Compound & Space group & Theory & K$_0$ [GPa] & observed \\
\hline
tetragonal BCaGe$_2$Ru$_2$ & #123 & r2SCAN meta-GGA & 146 & - \\
rhombohedral Ag$_3$Bi$_3$Se$_8$Zr & #166 & r²SCAN+rVV10 & 57 & - \\
tetragonal Ge$_4$Pd$_3$RhSr$_2$ & #115 & r2SCAN meta-GGA & 94 & - \\
Y2Cu2Bi & P4/mbm & r2SCAN meta-GGA & 76 & - \\
monoclinic ordered Hg$_{0.5}$Cd$_{0.5}$Te & #8 & r²SCAN+rVV10 & 43 & - \\
LiScS2 & R-3m & r2SCAN meta-GGA & 59 & - \\
Zr3Au4 & I4/mmm & r2SCAN meta-GGA & 148 & - \\
La2MnAgAs2O2 & P-4m2 & r2SCAN meta-GGA & 75 & - \\
HoBi2O4Cl & P4/mmm & r2SCAN meta-GGA & 79 & - \\
tetragonal IrNi$_3$Si$_4$Y$_2$ & #115 & r2SCAN meta-GGA & 161 & - \\
cubic Ba$_2$CaCrO$_6$ & #225 & r2SCAN meta-GGA & 125 & - \\
cubic AgGaLaY & #216 & r2SCAN meta-GGA & 63 & - \\
tetragonal N$_2$SbTh$_2$ & #139 & r2SCAN meta-GGA & 77 & - \\
cubic MgRhZnZr & #216 & r2SCAN meta-GGA & 123 & - \\
tetragonal Al$_4$Ba$_2$Si$_3$Zn & #115 & r2SCAN meta-GGA & 60 & - \\
tetragonal NbSnTa & #107 & r2SCAN meta-GGA & 170 & - \\
Pd8Ag & I4/mmm & r2SCAN meta-GGA & 171 & - \\
La$_2$O$_7$Zr$_2$ pyrochlore & - & r2SCAN meta-GGA & 170 & bulk modulus = 168 GPa (powder, synchrotron XRD in a diamond anvil cell) \\
monoclinic Te$_3$Y$_2$ & #12 & r²SCAN+rVV10 & 37 & - \\
MoNi8 & I4/mmm & r2SCAN meta-GGA & 235 & - \\
tetragonal PdRuTi$_4$ & #123 & r2SCAN meta-GGA & 163 & - \\
orthorhombic Y$_3$Zn$_8$ & #71 & r2SCAN meta-GGA & 77 & - \\
orthorhombic Pd2TbSi & Pnma, #62 & r2SCAN meta-GGA & 136 & - \\
monoclinic ClO$_4$Sb$_3$ & #13 & r2SCAN meta-GGA & 38 & - \\